Cd1 Se1 Te4 Zn4 (Cm), mercury atom occupying a cadmium lattice site (HgCd), site fraction 1/5
functional: r²SCAN
energy of substitution: 0.9 eV

Lu2 S2 Te1 (Immm)
functional: rev-vdW-DF2
reciprocal of the direction-averaged inverse hole effective mass: 0.300 m_0

KNaZnO2 (C2/c), (001) surface, 8.9 Å film
functional: r²SCAN+rVV10
E_vac − E_CBM: 1.7 eV

Ag1 Ca1 S3 Y1 (P21/m), neutral antisite calcium on the yttrium sublattice (CaY), 24 atoms per supercell
functional: r²SCAN
average outward breathing displacement of the defect's nearest neighbours: 0.030 Å
largest displacement of a host atom: 0.156 Å

CoPt3 (I4/mmm), (100) surface, 7.6 Å film
functional: r²SCAN+rVV10
DOS within ~0.2 eV of E_F: 0.915 states/eV per atom
spin polarisation of the electronic states near the Fermi level: -34.71 %
highest spin magnetic moment among all atomic sites: 2.319 Bohr magnetons

Ag1 Al1 Se1 Te1 (I212121)
functional: GGA-PBEsol
bulk modulus K: 55 GPa

As1 Bi2 P3 Sb2 (Cm)
functional: MACE-MPA-0 (machine-learned potential)
volume per atom: 26 Å³ per atom

delafossite AgAlO2 (R-3m)
functional: MS2
computed maximum gap around the Fermi energy: 1.553 eV
computed E_LUMO − E_HOMO: 1.553 eV
experimental value: band gap = 3.2 eV (3-layer polytype, powder, diffuse reflectance)

Au2 Bi2 K3 Na1 (Pm), silver atom occupying a gold lattice site (AgAu), site fraction 1/8
functional: DD-PBE0
computed maximum gap around the Fermi energy: 1.089 eV
computed E_LUMO − E_HOMO: 1.089 eV

Ba3 O9 W2 (R-3m), calcium atom occupying a barium lattice site (CaBa) (site 1 of 2), site fraction 1/12
functional: HSE06
computed maximum gap around the Fermi energy: 4.199 eV
computed E_LUMO − E_HOMO: 4.199 eV

Ga3 In1 Sb4 (Pm), neutral antisite antimony on the indium sublattice (SbIn), 32 atoms per supercell
functional: HSE06
computed E_LUMO − E_HOMO: 0.000 eV

Br4 I2 Rb2 Te1 (I4/m)
functional: AM05
reciprocal of the direction-averaged inverse hole effective mass: 1.270 m_0